Compound	Symmetry	System	Theory	Result	measured
β-Ag₂HgI₄	-	-	PET-OMat-S (machine-learned potential)	V/N 40 Å³ per atom	volume 36.01 Å³/atom (diffraction)
PdSe	P4₂/m, #84	uniaxial strain ε = -3.6% along [110]	CHGNet 0.3.0 (machine-learned potential)	V/N 21 Å³ per atom	unstrained PdSe (P42/mbc): volume 19.50 Å³/atom (153 K, diffraction)
ordered In₀.₂₅Ga₀.₂₅Al₀.₅P	Cm, #8	-	GGA-PBEsol	average distance from the P site to its 4 nearest neighbors 2.410 Å	-
TaC	P-6m2, #187	with the lattice vectors of WC	GGA-PBEsol	DOS at the Fermi level 0.661 states/eV per atom; average band velocity magnitude at E_F 4.516 10⁵ m/s	-